Simulation summary

1T-Lu2CCl2 [P-3m1]
functional: r2SCAN
cell volume per atom: 20.9 Å³ per atom

CsMnBi [P4/nmm]
functional: r²SCAN+rVV10
cell volume per atom: 35.1 Å³ per atom

Ca₅N₁₀Ti₂ [I4/mmm]
functional: r2SCAN
cell volume per atom: 13.5 Å³ per atom

Li3SCl [R3c]
functional: r2SCAN
cell volume per atom: 17.6 Å³ per atom

H₃Na₂Pd [Cmmm]
functional: r²SCANh
cell volume per atom: 14.7 Å³ per atom

Ir₂P₂Sm [C2]
functional: r2SCAN
cell volume per atom: 18.0 Å³ per atom

potassium tetrafluoromanganate(III) [P1̄]
functional: r²SCAN+U+rVV10
cell volume per atom: 13.4 Å³ per atom
experiment: KMnF4 (P21/c): volume 14.15 Å³/atom (293 K, diffraction)

K2Mg(CO3)2 [P-3m1]
functional: r²SCAN+rVV10
cell volume per atom: 12.8 Å³ per atom

Co₂Li₂Ni₃O₈ [P1̄]
functional: r²SCAN+U
cell volume per atom: 9.0 Å³ per atom

O₅Sr₂ZnZr [Ima2]
functional: r2SCAN
cell volume per atom: 14.7 Å³ per atom

L12 Co₃Ti, spin-restricted
functional: r2SCAN
cell volume per atom: 11.1 Å³ per atom
experiment: Co3Ti (Pm-3m): volume 11.80 Å³/atom (diffraction)

CoFe₃O₆ [Pna2₁]
functional: r2SCAN
cell volume per atom: 10.1 Å³ per atom

Ca2MnFeO5 [Pnma]
functional: r²SCAN+U
cell volume per atom: 12.3 Å³ per atom

ScCo3Al2 [P-3m1]
functional: PBE
cell volume per atom: 12.7 Å³ per atom

Si₃Ta₄U [I4/mcm]
functional: PBE
cell volume per atom: 16.7 Å³ per atom

Ba₂Be₂HfO₆ [C222]
functional: r2SCAN
cell volume per atom: 13.9 Å³ per atom